SrAg₂PbS₄ (strontium silver lead sulfide) [I4̄2m, No. 121] / PET-OMat-S (machine-learned potential) (remark: without LO-TO splitting) / highest Γ-point phonon frequency: 286 cm-1
Ga₃AlP₂Sb₂ [Cmm2, No. 35], uniaxially strained by +3% along [001] / HSE06 (remark: without LO-TO splitting) / highest Γ-point phonon frequency: 386 cm-1
α-germanium selenide, uniaxially strained by -0.5% along [010] / rVV10 (remark: without LO-TO splitting) / highest Γ-point phonon frequency: 210 cm-1; vs expt.: unstrained GeSe (gamma, hexagonal layered, P63mc): highest zone-centre phonon = 269 cm⁻¹ (Raman spectroscopy)
Sc₂RuIn intermetallic [P4/mmm, No. 123] / PET-OMAD-S (machine-learned potential) (remark: without LO-TO splitting) / highest Γ-point phonon frequency: 293 cm-1
MgFe₂SiP [I4mm, No. 107] / SevenNet-l3i5 (machine-learned potential) (remark: without LO-TO splitting) / highest Γ-point phonon frequency: 422 cm-1
Co2Pt2IrAl [P4mm] / MACE-MPA-0 (machine-learned potential) (remark: without LO-TO splitting) / highest Γ-point phonon frequency: 276 cm-1
Sr₂CdSb₂ (strontium cadmium antimonide) [Cmc2₁, No. 36], uniaxially strained by -0.5% along [001] / r2SCAN (remark: without LO-TO splitting) / highest Γ-point phonon frequency: 154 cm-1
Mg7S2Se3Te2 [R3m], +1% biaxial strain in the (0001) plane / PBEsol (remark: without LO-TO splitting) / highest Γ-point phonon frequency: 377 cm-1
bronze-phase titanium dioxide / PET-OMAD-S (machine-learned potential) (remark: without LO-TO splitting) / highest Γ-point phonon frequency: 825 cm-1; vs expt.: TiO2 (C2/m): highest zone-centre phonon = 857 cm⁻¹ (nanostructure, Raman spectroscopy)
RbLiCd₃O₄ (rubidium lithium cadmium oxide) [Cm, No. 8] / HSE06 (remark: without LO-TO splitting) / highest Γ-point phonon frequency: 524 cm-1
bismuthinite (bismuth sulfide) [Pnma, No. 62] / r2SCAN+D3(BJ) (remark: without LO-TO splitting) / highest Γ-point phonon frequency: 307 cm-1
Ba2BiNbO6 [C2/m], +1.6% uniaxial strain along [001], other dimensions held / r2SCAN (remark: without LO-TO splitting) / highest Γ-point phonon frequency: 736 cm-1